Calculated properties

* NbCo2Pt (Fm-3m): PBEsol V/N 13.0 Å³ per atom
* HgMn6Se7 (I-4m2): PBEsol V/N 25.1 Å³ per atom
* WNb3S7Te (Pm), P = 1.5 GPa: r2SCAN+rVV10 V/N 19.7 Å³ per atom
* CrMoRu6 (P-6m2), uniaxial [11-20] strain of +3%: MACE-MPA-0 (machine-learned potential) V/N 14.2 Å³ per atom
* AgCu8 (P-31m): r2SCAN V/N 12.2 Å³ per atom
* carbon ditelluride (Cmce): SCAN+rVV10 V/N 33.0 Å³ per atom
* corundum-type Mg4Ta2O9 (P-3c1): HSE06 V/N 10.8 Å³ per atom [lab value: volume = 10.82 Å³/atom (diffraction)]
* rutile vanadium dioxide (P4_2/mnm): PBEsol V/N 9.6 Å³ per atom [lab value: volume = 9.77 Å³/atom (diffraction)]
* Gd2AgZn (P4/mmm), biaxially strained by +2% in the (001) plane: HSE06 V/N 24.8 Å³ per atom
* B19 WIr: PBEsol V/N 14.7 Å³ per atom [lab value: volume = 14.78 Å³/atom (diffraction)]
* NiAs-type MgTe (P63/mmc), +1% uniaxial strain along [11-20]: PBEsol V/N 25.9 Å³ per atom [lab value: unstrained MgTe (P63mc): volume = 33.00 Å³/atom (diffraction)]
* Cu2ZnGeS3Te (P1): r2SCAN V/N 20.5 Å³ per atom